Simulation summary

Calculations on rhombohedral LiMgCl3 (R-3) with r2SCAN+rVV10 yield a volume per atom of 19.7 Å³/atom.

Calculations on CsCu3O2 (P-3m1) with DD-r2SCANH with spin-orbit coupling yield a calculated bandgap of 3.31 eV.

Calculations on rhombohedral CaYH3F (R3m) with r2SCAN yield a maximum on-site magnetic moment of 0.07 μ_B, a spontaneous magnetization of 0.07 T and an absolute value of the spin polarization at EF of 44 %.

With r2SCAN+rVV10, we obtain for Ca3AsBr3 (Pm-3m) a pressure dependence of the mean index of refraction d⟨n⟩/dP of 14.95 10⁻³ per GPa, a highest photoelastic stress coefficient of 15.79 per TPa, a maximum acousto-optic figure of merit M2 for longitudinal waves of 10.54 10⁻¹⁵ s³/kg and a highest value of the Brillouin figure n⁷p²/(ρv) of 466 10⁻⁹ m² s/kg.

Calculations on tetragonal WMoB2 (I41md) with r2SCAN yield a heat of formation of -0.46 eV per atom.

Calculations on orthorhombic BaSr2PbSe4 (Pmmm) with r2SCAN+rVV10 yield a total magnetic moment per atom of 0.00 μ_B/atom.

Calculations on monoclinic NaAsF6 (Cm) with r2SCAN yield an ε∞ of 1.73, a frequency of the softest optical mode at the Brillouin-zone center of 28 cm⁻¹ and a maximum zone-center phonon frequency with LO-TO splitting of 732 cm⁻¹.

With r2SCAN, we obtain for PtSbSe (P213) a total magnetic moment per atom of 0.00 μ_B/atom.

Calculations on Li2Ti2ON2 (R-3m) with r2SCAN yield a heat of formation of -1.64 eV per atom.

With r2SCAN, we obtain for LaRhIr2Ga2 (Cmmm) a total magnetic moment per atom of 0.00 μ_B/atom.

With r2SCAN, we obtain for cubic LiYRh4 (F-43m) a density of 8.52 g/cc, an energy relative to competing phases of 20 meV atom⁻¹, an atomization energy per atom of 5.01 eV per atom and a Fermi-level density of states of 1.00 per eV per atom.

With r2SCAN, we obtain for hexagonal CaNi4Si (P-6m2) a calculated bandgap of 0.00 eV.

With r2SCAN+rVV10, we obtain for HfNF (R-3m) a calculated bandgap of 2.83 eV.

Calculations on hexagonal KGe3NbO9 (P-6c2) with r2SCAN yield a density of 3.79 g/cc, an energy relative to competing phases of 16 meV atom⁻¹ and an atomization energy per atom of 5.32 eV per atom.

Calculations on HgBi4P2 (C2/m) with r2SCAN+rVV10 yield a volume per atom of 29.8 Å³/atom.

With r2SCAN, of the electrons alone, at long wavelengths, we obtain for rhombohedral K4Po2Te (R-3m) a n_max − n_min of 0.897 and an optical index n of 2.208.

Calculations on rhombohedral Bi3Te4I (R3m) with HSE06+D3 yield a heat of formation of -0.30 eV per atom.

With r2SCAN, we obtain for tetragonal BaMg2F6 (P4/mmm) a density of 3.84 g/cc, an energy relative to competing phases of 44 meV atom⁻¹ and an atomization energy per atom of 5.11 eV per atom.

With r2SCAN+rVV10, we obtain for hexagonal Ta3Nb3Te8 (P-6) a total magnetic moment per atom of 0.00 μ_B/atom.

Calculations on rhombohedral Y2P (R-3m) with r2SCAN+rVV10 yield a density of 4.21 g/cc, an energy relative to competing phases of 67 meV atom⁻¹, an atomization energy per atom of 5.27 eV per atom and a Fermi-level density of states of 0.80 per eV per atom.

With r2SCAN, harmonic, we obtain for orthorhombic Sm3SbO7 (Amm2) a r2SCAN frequency of the lowest optical mode at Γ (negative values denote imaginary frequencies) of 64 cm⁻¹, a maximum Γ-point phonon frequency ω_max (r²SCAN, no non-analytic term correction) of 789 cm⁻¹, a lowest wavenumber of the cell-doubling phonons calculated with r2SCAN (negative if imaginary) of 29 cm⁻¹, a largest-magnitude imaginary frequency in the r2SCAN phonon spectrum (shown as negative, 0 if none) of 0 cm⁻¹, a highest frequency in the r²SCAN phonon dispersion of 789 cm⁻¹ and a mean vibrational frequency from the r²SCAN functional of 326 cm⁻¹.

Calculations on Ni2TaTe3 (P21/m) with r2SCAN+rVV10 yield a transport spin polarisation Pt (negative for minority spin) of 0.0 %, a root-mean-square band velocity at EF of 2.99 10⁵ m/s, a ħω_p (minimum over directions) of 0.65 eV, an electron mean free path–resistivity product λρ_0 of 42.9 10⁻¹⁶ Ω m², a ρ0λ along the optimal transport axis of 18.1 10⁻¹⁶ Ω m² and a worst-axis ρλ product of 278.9 10⁻¹⁶ Ω m².

Calculations on triclinic KAlSi2O6 (P1) with r2SCAN yield a volume per atom of 15.3 Å³/atom. Experimentally, KAlSi2O6 (I41/a) has a volume of 14.43 Å³/atom (diffraction).

With linear response in r2SCAN, we obtain for orthorhombic La2Pt (Pnma) an electron-phonon coupling strength of 0.93.